| crystal | space group | system | measured | theory | result |
|---|---|---|---|---|---|
| MgHg8Zn7O16 | R-3m | - | - | r2SCANh | calculated density 9.09 g/cm³; formation energy ΔE_cp relative to the most competing phases 60 meV/atom |
| MgScAlO4 | P2/m | - | - | r²SCAN | net magnetization 0.00 μB/atom |
| Mn16Rh15AgSi16 | Cm | - | - | r²SCAN | highest magnetic moment on any atom 3.80 μB; magnetic polarization J 1.06 T; magnitude of the spin polarisation P at the Fermi energy 22 %; magnetic energy difference ΔE = E_other − E_FM (lowest-energy other order) 17 meV per magnetic atom |
| 3C-SiC | F-43m | - | volume 10.35 Å³/atom (diffraction) | r²SCAN | mean atomic volume 10.3 Å³ per atom |
| Sr3GeO5 | I4/mcm | - | - | DD-r2SCANH with spin-orbit coupling | energy by which the lowest direct gap exceeds the band gap with the DD-r2SCANH functional 0.00 eV |
| ZrI2 | Pmn2_1 | - | band gap 0.1 eV (β (WTe2 type), approximate, electrical) | HSE06 | calculated minimum direct band gap 0.76 eV; calculated E_gap with SO coupling 0.66 eV |
| LiMg6CrO8 | P4/mmm | - | - | HSE06 | calculated VBM–CBM gap 4.18 eV |
| LaNi2Ge3 | I4/mmm | - | - | r²SCAN | calculated density 7.48 g/cm³; formation energy ΔE_cp relative to the most competing phases 62 meV/atom; atomisation energy per atom 4.71 eV/atom; D(E_F) 0.51 per eV per atom |
| CaZn2In | Pmma | - | - | r²SCAN | net magnetization 0.00 μB/atom |
| TaMn2B4 | Immm | (1 1 0) slab | - | r²SCAN | WF 4.48 eV |
| Ti3SnO | Pm-3m | (310) surface | - | r²SCAN | WF 3.58 eV |
| V4Fe5Zn | P4/mmm | - | - | r²SCAN | calculated density 7.25 g/cm³; formation energy ΔE_cp relative to the most competing phases 89 meV/atom; atomisation energy per atom 4.38 eV/atom; D(E_F) 0.84 per eV per atom |